Comparing methods with experiment: volume

UMo13P9 (P-6m2): expt.: 14.57 Å³/atom (diffraction) | calculated: r2SCAN 14.64 Å³/atom
AgSe3I (Pmna): expt.: 28.29 Å³/atom (diffraction) | calculated: r2SCAN+rVV10 28.5 Å³/atom
Tm3Cu4Ge4 (Immm): expt.: 17.05 Å³/atom (diffraction) | calculated: r2SCAN 16.87 Å³/atom; PBE 17.31 Å³/atom
ramsdellite-type TiO2: expt.: 11.43 Å³/atom (diffraction) | calculated: r2SCAN 11.33 Å³/atom; PBE 11.75 Å³/atom; LDA 10.68 Å³/atom; HSE06 11.36 Å³/atom; PBEsol+U 11.69 Å³/atom
UOSe (P4/nmm): expt.: 17.61 Å³/atom (100 K, diffraction); 17.48 Å³/atom (113 K, diffraction); 17.70 Å³/atom (diffraction) | calculated: r2SCAN 18.03 Å³/atom; PET-OMat-S (machine-learned potential) 17.72 Å³/atom; r2SCAN+rVV10 17.79 Å³/atom; PBEsol 16.84 Å³/atom
LiSrBS3 (Pnma): expt.: 20.16 Å³/atom (diffraction) | calculated: r2SCAN+rVV10 19.9 Å³/atom; r2SCAN 20.29 Å³/atom
LiSrCoF6 (P21/c): expt.: 13.10 Å³/atom (diffraction) | calculated: r2SCAN+U 12.99 Å³/atom
LiSb3O8 (P21/c): expt.: 11.20 Å³/atom (diffraction) | calculated: HSE06 11.27 Å³/atom; r2SCAN 11.32 Å³/atom; PBEsol 11.44 Å³/atom; PET-OMat-S (machine-learned potential) 11.8 Å³/atom
Heusler Cu2ZrIn: expt.: 16.15 Å³/atom (diffraction) | calculated: LDA 15.4 Å³/atom; TPSS 16.22 Å³/atom; rMS-RPBEl 16.34 Å³/atom; r2SCAN 16.28 Å³/atom; PBE 16.7 Å³/atom
C18H28Br2 (P-1): expt.: 9.23 Å³/atom (173 K, diffraction) | calculated: r2SCAN+rVV10 8.73 Å³/atom
Tl3CoCl5 (I4/mcm): expt.: 28.62 Å³/atom (diffraction) | calculated: r2SCAN+U 28.41 Å³/atom; PBE 30.04 Å³/atom; r2SCAN+U+rVV10 27.23 Å³/atom
WSCl4 (P-1): expt.: 26.27 Å³/atom (diffraction) | calculated: r2SCAN+D3(BJ) 25.94 Å³/atom; PET-OMat-S+D3(BJ) (machine-learned potential) 25.39 Å³/atom; LDA 22.64 Å³/atom; rVV10 25.62 Å³/atom; HSE06+D3(BJ) 25.11 Å³/atom
H3PO4 (P21/c): expt.: 9.80 Å³/atom (293 K, diffraction); 8.67 Å³/atom (295 K, diffraction); 9.77 Å³/atom (295 K, diffraction); 10.14 Å³/atom (diffraction) | calculated: PBEsol 10.49 Å³/atom; PBE0 11.05 Å³/atom; HSE06 10.88 Å³/atom; PBE 11.47 Å³/atom; LDA 9.12 Å³/atom
(NH4)2Zn(H2P2O7)2·2H2O (P-1): expt.: 9.61 Å³/atom (301 K, diffraction) | calculated: r2SCAN+rVV10 9.08 Å³/atom
LuNi4Sn (F-43m): expt.: 14.18 Å³/atom (diffraction) | calculated: HSE06 13.93 Å³/atom; PBE 14.35 Å³/atom; r2SCAN 13.85 Å³/atom; HSE12s 13.87 Å³/atom; PBEsol 13.64 Å³/atom
Ba3GdInS6 (R-3c): expt.: 26.42 Å³/atom (153 K, diffraction) | calculated: PBE+U 27.26 Å³/atom; r2SCAN+rVV10 26.62 Å³/atom